Simulation summary

1. Sr5BiPO2 in Cm: MACE-MPA-0 (machine-learned potential) formation energy -1.74 eV/atom
2. Hf-Nb compound HfNb11 in Immm: MACE-MPA-0 (machine-learned potential) (remark: without LO-TO splitting) highest zone-center phonon 190 cm-1
3. LaFeO3 (lanthanum iron oxide) in R-3c, up-up-down-down spin configuration: WC density of states within about 0.4 eV of the Fermi level 0.610 states/eV per atom, largest spin moment on one atom 2.768 μB, energy relative to the parallel start 115.6 meV per Fe atom [experimental value: LaFeO3 (orthorhombic perovskite, Pnma): ordered moment = 3.9 μB (for Fe)]
4. LiLa2FeO6 (lithium lanthanum iron oxide) in R-3, biaxial ε∥ = -1%, (11-20) plane: GGA-PBEsol (remark: not the ground state) magnetic moment 0.30 μB/atom
5. BaLa2MgS5 in I4/mcm, -1% uniaxial strain along [110]: r²SCAN mean transverse strain 0.248 %
6. Cs2NaNbOH5 in I4mm: GGA-PBEsol volume 17.6 Å³/atom
7. Pb4Fe3O8I in P4/mmm, under 3 GPa: r²SCAN density of states within about 0.4 eV of the Fermi level 0.175 states/eV per atom, spin polarisation near the Fermi level -64.99 %, largest spin moment on one atom 4.081 μB
8. YTiTaO6 (yttrium titanium tantalum oxide) in P-31c: SOGGA11 (remark: without LO-TO splitting) highest zone-center phonon 738 cm-1
9. Ac2HfN2S2 in I4/mmm, ε_[001] = +3%, uniaxial: r²SCAN (remark: doubtful) hole mass (harmonic mean over directions) 0.384 m_e
10. Ga2Al5N4Bi3 in R3m: r²SCAN density 6.367 g/cm³, mean distance to the nearest neighbour 2.185 Å, lattice constant a 3.153 Å, lattice constant c 86.99 Å, mean distance from the N site to its 4 nearest neighbours 1.923 Å
11. Pu-Sn compound PuSn3 in Pm-3m: HSE06 (remark: not the ground state) elastic constant C44 43.19 GPa, largest spin moment on one atom 5.182 μB, Poisson's ratio (Hill average) 0.292, longitudinal speed of sound in a polycrystal 3.292 km/s, transverse speed of sound in a polycrystal 1.784 km/s, elastic Debye temperature 201.8 K
12. Ta-Ag compound TaAg in P4/mmm: OFR2 volume 16.9 Å³/atom
13. LaLuAl2O6 (lanthanum lutetium aluminum oxide) in Imm2: GGA-PBEsol lowest optical phonon at the zone centre (negative if imaginary) -62.09 cm⁻¹, mean electronic relative permittivity 4.465, long-wavelength refractive index (mean over directions) 2.113
14. Hf-Mn-Rh-Fe compound HfMnRhFe in P4/nmm: SevenNet-l3i5 (machine-learned potential) volume 14.5 Å³/atom
15. PbNiPt2O6 (lead nickel platinum oxide) in Cmmm: r²SCAN formation energy -0.81 eV/atom
16. Pb2NiWO6 (lead nickel tungsten oxide) in C2/m: GGA-PBEsol (remark: doubtful) electron effective mass 0.71 m_e
17. LuGeNO2 in Imma: r²SCAN volume 10.6 Å³/atom
18. Hf2Mn2N (hafnium manganese nitride) in Cmmm: r²SCAN bulk modulus 121 GPa
19. SrTl2MoWO8 in R3m: GGA-PBEsol volume 17.2 Å³/atom
20. C4H10Se in P2_1, under 2 GPa: optB88-vdW electron effective mass 1.10 m_e
21. Ag-Pb compound Ag8Pb in I4/mmm: GGA-PBEsol volume 17.8 Å³/atom
22. Pd12AuGe3 in P4/mmm: PET-OMat-S (machine-learned potential) lowest optical phonon at the zone centre (negative if imaginary) 38.94 cm⁻¹
23. Ba2Sr2Se3Te in I4/mmm, at 8 GPa: GLLB-SC computed smallest direct gap 2.751 eV
24. Hf5Se4 in I4/m: PET-OMat-S (machine-learned potential) formation energy -0.95 eV/atom